DFT results

With r2SCAN+D3(BJ), we obtain for Bi2SrO4 [C2/m, monoclinic] a lattice parameter a of 19.25 Å, a b-axis lattice constant of 4.338 Å, a unit cell dimension c of 6.006 Å, a volumetric mass density of 7.560 g/cc, a mean nearest-neighbor separation of 2.132 Å and a lattice parameter β (conventional cell) of 93.55 deg. When it is measured, a = 19.301, b = 4.356, c = 6.105 Å (X-ray powder diffraction, on the paper's own axes) and the density is 7.392 g/cm³ (from XRD lattice parameters).

With DFT (r2SCAN), we obtain for CrB-type ScSi [Cmcm] (at 8 GPa) a lattice parameter a of 3.905 Å, a b-axis lattice constant of 9.698 Å, a unit cell dimension c of 3.587 Å, a volumetric mass density of 3.571 g/cc, a mean nearest-neighbor separation of 2.546 Å and a shortest center-to-vertex distance in the Sc coordination polyhedron of 2.709 Å. In the lab, ScSi (Cmcm) shows a = 3.988, b = 9.882, c = 3.659 Å (powder, experimental cell quoted from ICSD 42946, on the paper's own axes). In the lab, ScSi (CrB type, Cmcm) at ambient pressure shows a density of 3.36 g/cm³.

Calculations on Zn2Cu2Mg3P4 [P-3m1, trigonal] (-2.4% uniaxial strain along [11-20]) with DFT (r2SCAN) yield a lattice parameter a of 3.922 Å, a unit cell dimension c of 13.53 Å, a volumetric mass density of 4.267 g/cc, a mean nearest-neighbor separation of 2.431 Å, a shortest center-to-vertex distance in the Zn coordination polyhedron of 2.377 Å and a largest Zn–ligand distance in the first coordination shell of 2.856 Å.

Calculations on GaIr [Pnma, orthorhombic] with DFT (r2SCAN) yield a lattice parameter a of 6.133 Å, a b-axis lattice constant of 2.964 Å, a unit cell dimension c of 6.531 Å, a volumetric mass density of 14.66 g/cc, a mean nearest-neighbor separation of 2.542 Å and a closest interatomic contact involving iridium of 2.542 Å.

With hybrid DFT (HSE06), we obtain for ZnAg2SiS2Te2 [Fmm2, orthorhombic] a lattice parameter a of 7.874 Å, a b-axis lattice constant of 8.359 Å, a unit cell dimension c of 12.36 Å, a volumetric mass density of 5.132 g/cc and a mean nearest-neighbor separation of 2.386 Å.

With r2SCAN+D3(BJ), we obtain for V2FeS6 [C2/m, monoclinic] a lattice parameter a of 14.83 Å, a b-axis lattice constant of 3.181 Å, a unit cell dimension c of 6.884 Å, a volumetric mass density of 3.826 g/cc, a mean nearest-neighbor separation of 2.251 Å and a lattice parameter β (conventional cell) of 110.6 deg.

With DFT (r2SCAN), we obtain for Ag2HgPbS2Te2 [C2] (-2% uniaxial strain along [010]) a lattice parameter a of 13.94 Å, a b-axis lattice constant of 6.029 Å, a unit cell dimension c of 6.264 Å, a volumetric mass density of 6.611 g/cc, a mean nearest-neighbor separation of 2.605 Å and a shortest center-to-vertex distance in the Pb coordination polyhedron of 2.586 Å.

Calculations on Sn2Hg3Se2Te3 [C2/m] with DFT (r2SCAN) yield a lattice parameter a of 14.15 Å, a b-axis lattice constant of 4.281 Å, a unit cell dimension c of 10.42 Å, a volumetric mass density of 8.255 g/cc, a mean nearest-neighbor separation of 2.941 Å and a lattice parameter β (conventional cell) of 118.4 deg.

With DFT (r2SCAN), we obtain for Ga2Ag2ScSr [P-3m1, trigonal] (+0.75% uniaxial strain along [0001]) a lattice parameter a of 4.540 Å, a unit cell dimension c of 7.492 Å, a volumetric mass density of 6.057 g/cc, a mean nearest-neighbor separation of 2.827 Å, a shortest center-to-vertex distance in the Sr coordination polyhedron of 3.500 Å and a largest Sr–ligand distance in the first coordination shell of 3.746 Å.

Calculations on ZrVCu2Ga4 [P4mm] with DFT (r2SCAN) yield a lattice parameter a of 3.798 Å, a unit cell dimension c of 8.410 Å, a volumetric mass density of 7.503 g/cc, a mean nearest-neighbor separation of 2.596 Å, a shortest center-to-vertex distance in the V coordination polyhedron of 2.643 Å and a largest V–ligand distance in the first coordination shell of 2.800 Å.

With hybrid DFT (HSE06), we obtain for Pb2ZnMg3S4Se2 [P1, triclinic] (+1.5% biaxial strain in the (001) plane) a lattice parameter a of 6.550 Å, a b-axis lattice constant of 7.569 Å, a unit cell dimension c of 7.499 Å, a volumetric mass density of 4.328 g/cc, a mean nearest-neighbor separation of 2.505 Å and a shortest center-to-vertex distance in the Mg coordination polyhedron of 2.434 Å.

Calculations on SnPbIn2Rb2 [P4mm, tetragonal] with DFT (r2SCAN) yield a lattice parameter a of 4.961 Å, a unit cell dimension c of 8.961 Å, a volumetric mass density of 5.470 g/cc and a mean nearest-neighbor separation of 3.282 Å.

Calculations on Al3CuRu [I4mm, tetragonal] with DFT (r2SCAN) yield a lattice parameter a of 3.123 Å, a unit cell dimension c of 13.87 Å, a volumetric mass density of 6.030 g/cc, a mean nearest-neighbor separation of 2.555 Å, a shortest center-to-vertex distance in the Ru coordination polyhedron of 2.538 Å and a largest Ru–ligand distance in the first coordination shell of 3.123 Å.

Calculations on Sn2Nb [Fddd, orthorhombic] (-0.8% biaxial strain in the (001) plane) with DFT (r2SCAN) yield a lattice parameter a of 5.644 Å, a b-axis lattice constant of 9.810 Å, a unit cell dimension c of 19.31 Å, a volumetric mass density of 8.209 g/cc, a mean nearest-neighbor separation of 2.880 Å and a shortest center-to-vertex distance in the Sn coordination polyhedron of 2.874 Å. Experimentally, Sn2Nb (Fddd) has a = 5.648, b = 9.86, c = 19.127 Å (diffraction, on the paper's own axes). Experimentally, unstrained Sn2Nb (Fddd) has a density of 8.08 g/cm³.

With DFT (r2SCAN), we obtain for BaAg2SnSe3Te [P1] (-3% biaxial strain in the (001) plane) a lattice parameter a of 6.534 Å, a b-axis lattice constant of 6.560 Å, a unit cell dimension c of 6.904 Å, a volumetric mass density of 5.991 g/cc, a mean nearest-neighbor separation of 2.665 Å and a shortest center-to-vertex distance in the Te coordination polyhedron of 2.671 Å.

Calculations on GaIrRuCr [R3m, rhombohedral] with DFT (r2SCAN) yield a lattice parameter a of 4.240 Å, a unit cell dimension c of 10.37 Å, a volumetric mass density of 12.80 g/cc, a mean nearest-neighbor separation of 2.591 Å, a shortest center-to-vertex distance in the Ru coordination polyhedron of 2.591 Å and a largest Ru–ligand distance in the first coordination shell of 2.597 Å.

Calculations on Co2N [Pbcn, orthorhombic] with DFT (r2SCAN) yield a lattice parameter a of 4.209 Å, a b-axis lattice constant of 5.322 Å, a unit cell dimension c of 4.742 Å, a volumetric mass density of 8.246 g/cc and a mean nearest-neighbor separation of 1.851 Å. In experiments on Co2N (Pnnm), the density is 7.66 g/cm³ (X-ray density).

With DFT (PBEsol), we obtain for UNa2S3 [C2/m, monoclinic] a lattice parameter a of 6.854 Å, a b-axis lattice constant of 11.86 Å, a unit cell dimension c of 6.947 Å, a volumetric mass density of 4.736 g/cc, a mean nearest-neighbor separation of 2.724 Å and a lattice parameter β (conventional cell) of 109.3 deg.

With DFT (PBEsol), we obtain for Ag2RbCsBr6 [I-4m2, tetragonal] (remark: doubtful: the k-mesh, or the interpolation on it, may be too coarse) a lattice parameter a of 7.540 Å, a unit cell dimension c of 10.62 Å, a volumetric mass density of 5.026 g/cc and a mean nearest-neighbor separation of 2.860 Å.

Calculations on La5PSb4 [I4/mmm, tetragonal] (+1.2% biaxial strain in the (001) plane) with DFT (r2SCAN) yield a lattice parameter a of 4.635 Å, a unit cell dimension c of 32.16 Å, a volumetric mass density of 5.827 g/cc, a mean nearest-neighbor separation of 3.166 Å, a shortest center-to-vertex distance in the P coordination polyhedron of 3.024 Å and a largest P–ligand distance in the first coordination shell of 3.278 Å.

With DFT (r2SCAN), we obtain for CuRh8 [I4/mmm, tetragonal] (at 12 GPa) a lattice parameter a of 7.927 Å, a unit cell dimension c of 3.743 Å, a volumetric mass density of 12.52 g/cc, a mean nearest-neighbor separation of 2.637 Å, a shortest center-to-vertex distance in the Rh coordination polyhedron of 2.636 Å and a largest Rh–ligand distance in the first coordination shell of 2.651 Å.

Calculations on C15 Cr2Ti (-1.2% uniaxial strain along [111]) with DFT (r2SCAN) yield a lattice parameter a of 6.799 Å, a volumetric mass density of 6.419 g/cc, a mean nearest-neighbor separation of 2.527 Å, a shortest center-to-vertex distance in the Cr coordination polyhedron of 2.391 Å, a largest Cr–ligand distance in the first coordination shell of 2.417 Å and a mean transverse strain ε_trans of 0.405 %. Experiment gives unstrained Cr2Ti (MgCu2 type, Fd-3m) a = 6.926 Å.

With HSE06+D3, we obtain for Sb2OS2 [C2/m, monoclinic] a lattice parameter a of 10.99 Å, a b-axis lattice constant of 4.021 Å, a unit cell dimension c of 10.14 Å, a volumetric mass density of 4.915 g/cc, a mean nearest-neighbor separation of 2.275 Å and a lattice parameter β (conventional cell) of 102.7 deg. As measured, it has a density of 4.69 g/cm³ (kermesite, calculated from X-ray cell).

Calculations on D022 Al3Nb [I4/mmm, tetragonal] (-1% biaxial strain in the (110) plane) with DFT (r2SCAN) yield a lattice parameter a of 3.820 Å, a unit cell dimension c of 8.492 Å, a volumetric mass density of 4.660 g/cc, a mean nearest-neighbor separation of 2.684 Å, a shortest center-to-vertex distance in the Al coordination polyhedron of 2.684 Å and a largest Al–ligand distance in the first coordination shell of 2.856 Å. Measurements on unstrained Al3Nb (D0_22, I4/mmm) find a = 3.842, c = 8.604 Å (polycrystal, about 0.6 at.% Ni dissolved, X-ray diffraction). Measurements on unstrained Al3Nb (DO22, I4/mmm) find a density of 4.5 g/cm³ (approximate).

Calculations on Ga6PAs5 [C2, monoclinic] (+2% uniaxial strain along [100]) with hybrid DFT (HSE06) yield a lattice parameter a of 12.88 Å, a b-axis lattice constant of 5.603 Å, a unit cell dimension c of 7.996 Å, a volumetric mass density of 5.020 g/cc, a mean nearest-neighbor separation of 2.429 Å and a shortest center-to-vertex distance in the As coordination polyhedron of 2.451 Å.

Calculations on GaB4P4Sb [Imm2, orthorhombic] with DFT (r2SCAN) yield a lattice parameter a of 3.410 Å, a b-axis lattice constant of 3.413 Å, a unit cell dimension c of 24.74 Å, a volumetric mass density of 4.136 g/cc, a mean nearest-neighbor separation of 2.062 Å and a shortest center-to-vertex distance in the B coordination polyhedron of 2.000 Å.

With DFT (r2SCAN), we obtain for Bi2Ti6P [P-62m, hexagonal] a lattice parameter a of 7.235 Å, a unit cell dimension c of 3.621 Å, a volumetric mass density of 7.448 g/cc and a mean nearest-neighbor separation of 2.602 Å.

With hybrid DFT (HSE06), we obtain for MnK2GeF6 [R-3, rhombohedral] (-2% biaxial strain in the (0001) plane) a lattice parameter a of 5.987 Å, a unit cell dimension c of 15.10 Å, a volumetric mass density of 3.398 g/cc, a mean nearest-neighbor separation of 2.233 Å, a shortest center-to-vertex distance in the F coordination polyhedron of 2.107 Å and a largest F–ligand distance in the first coordination shell of 2.214 Å.

Calculations on MoTiZr2N4 [P2/m, monoclinic] (+3% biaxial strain in the (100) plane) with DFT (r2SCAN) yield a lattice parameter a of 5.251 Å, a b-axis lattice constant of 3.255 Å, a unit cell dimension c of 5.671 Å, a volumetric mass density of 7.010 g/cc, a mean nearest-neighbor separation of 2.215 Å and a shortest center-to-vertex distance in the Ti coordination polyhedron of 2.179 Å.

With hybrid DFT (HSE06), we obtain for BaCa5O6 [C2/m] (+3% biaxial strain in the (001) plane) a lattice parameter a of 6.245 Å, a b-axis lattice constant of 10.83 Å, a unit cell dimension c of 5.962 Å, a volumetric mass density of 3.812 g/cc, a mean nearest-neighbor separation of 2.389 Å and a shortest center-to-vertex distance in the Ca coordination polyhedron of 2.339 Å.

With DFT (r2SCAN), we obtain for La4AsPTe2 [Pmm2] a lattice parameter a of 4.395 Å, a b-axis lattice constant of 6.320 Å, a unit cell dimension c of 9.076 Å, a volumetric mass density of 6.038 g/cc, a mean nearest-neighbor separation of 3.037 Å and a shortest center-to-vertex distance in the As coordination polyhedron of 3.001 Å.

Calculations on L12 Pt3Ag [Pm-3m] (+0.75% uniaxial strain along [111]) with DFT (r2SCAN) yield a lattice parameter a of 3.976 Å, a volumetric mass density of 18.31 g/cc, a mean nearest-neighbor separation of 2.802 Å, a shortest center-to-vertex distance in the Ag coordination polyhedron of 2.802 Å, a largest Ag–ligand distance in the first coordination shell of 2.821 Å and a mean transverse strain ε_trans of -0.246 %. As measured, unstrained Pt3Ag (AuCu3 I type (L1_2), Pm-3m) has a = 3.9 Å.